Calculated properties

crystal; symmetry; case; functional; result; expt.
CuFeF6; P2_1/m, no. 11; -; r²SCAN; formation enthalpy -2.2 eV/atom; -
Sb2SeS2; Pnma, no. 62; -; r²SCAN; high-frequency dielectric constant ε_∞ (r2SCAN) 12.03; -
Nb2VRe; Fm-3m, no. 225; -; r²SCAN; bulk modulus B_0 208 GPa; -
NaBaPtH3; P6_3/mmc, no. 194; -; HSE; magnetization M 0.0 Bohr magnetons per atom; -
ScTeI; Pmmn, no. 59; gap: HSE06, wavelength: 589, thickness: 500; r2SCAN+D4 with independent particles and HSE06's gap, where absorption reaches 1 per μm; photon energy at α = 1 × 10⁴ cm⁻¹ 1.90 eV; -
IrTeCl; P2_13, no. 198; -; r2SCAN+D4; magnetization M 0.0 Bohr magnetons per atom; -
vacancy-ordered double perovskite Cs2SnBr6; Fm-3m; -; r²SCAN; "ρ 4.33 g cm⁻³; cohesive energy per atom 2.85 eV/atom"; -
TlAgCuO4; C2/c; -; r²SCAN; computed band-gap energy 0.2 eV; -
KAlSiO4; R-3, no. 148; -; r²SCAN; volume 16 Å3/atom; KAlSiO4 (P63): volume = 14.35 Å³/atom (diffraction)
TlCu2Br3; Cmcm, no. 63; -; HSEsol; volume 26 Å3/atom; -
Cr2BPS6; R3; -; GGA-PBE; "max. atomic moment 2.50 Bohr magnetons; saturation magnetization 0.00 T; E(lowest non-FM order) − E(FM) -130 meV per magnetic atom"; -
Li2TiN2; P-3m1, no. 164; -; GGA-PBE; magnetization M 0.0 Bohr magnetons per atom; -
K2CuTaSe4; Fddd, no. 70; -; HSE; computed band-gap energy 2.9 eV; -
LuSI; P4_2/mmc, no. 131; -; GGA-PBE; formation enthalpy -1.7 eV/atom; -
KAgSe; P4/nmm, no. 129; -; HSE; computed smallest direct gap 1.43 eV; -
CsAg3S2; R-3m, no. 166; -; r²SCAN; "ρ 4.21 g cm⁻³; E_hull (compound itself excluded from the hull) 115 meV atom⁻¹; cohesive energy per atom 2.95 eV/atom"; -
rock salt-derived Mg2NbN3; C2/m, no. 12; -; HSE; computed smallest direct gap 2.17 eV; -
Li2WSe4; I-42m, no. 121; -; HSE; computed smallest direct gap 2.51 eV; -
CsSc(SeO3)2; P63mc; -; GGA-PBE; magnetization M 0.0 Bohr magnetons per atom; -
LiMn3Fe3P4; P-6m2, no. 187; -; PBE with spin-orbit coupling in second variation; "PBE magnetic anisotropy constant K 0.34 MJ/m³; PBE magnetic anisotropy energy (MAE) per magnetic atom 0.047 meV; μ_orb(PBE) of the highest-moment atom 0.022 Bohr magnetons"; -
FeV(BO3)2; R-3, no. 148; -; r2SCAN+U; "ρ 4.14 g cm⁻³; E_hull (compound itself excluded from the hull) 0 meV atom⁻¹"; -
YBC; Cmcm, no. 63; -; rev-vdW-DF2; "ρ 4.83 g cm⁻³; E_hull (compound itself excluded from the hull) 48 meV atom⁻¹; DOS at the Fermi level 0.19 per eV per atom"; -
Li2B2S5; Cmcm, no. 63; -; HSE; computed band-gap energy 3.4 eV; -
MoBrF2; Immm; -; r2SCAN+rVV10; volume 20 Å3/atom; -
Na2CeF6; P321, no. 150; -; r²SCAN; "ρ 4.43 g cm⁻³; E_hull (compound itself excluded from the hull) -38 meV atom⁻¹; cohesive energy per atom 4.86 eV/atom"; -
Cu13Ti5Se16; I-4, no. 82; -; r2SCAN+rVV10; "ρ 5.46 g cm⁻³; E_hull (compound itself excluded from the hull) 29 meV atom⁻¹; cohesive energy per atom 4.23 eV/atom"; -
Sr2NiIrO5; P4/mmm, no. 123; -; r²SCAN; formation enthalpy -1.9 eV/atom; -
Na5AgBi2; Pmmn, no. 59; -; r2SCAN+rVV10; bulk modulus B_0 24 GPa; -
RbAgMn3Se4; P2; element: Mn; PBEsol+U+V; "average linear-response Hubbard U 5.25 eV; linear-response inter-site V averaged over the ligands 0.16 eV; d character of the VBM (PBEsol+U+V) 21 %"; -
CaAl2Si2; P-3m1, no. 164; -; r²SCAN; formation enthalpy -0.4 eV/atom; -
CsNdZnO3; P63/mmc; -; r²SCAN; formation enthalpy -2.3 eV/atom; -
NaCo3O6; Cm, no. 8; -; r2SCAN+rVV10; bulk modulus B_0 83 GPa; -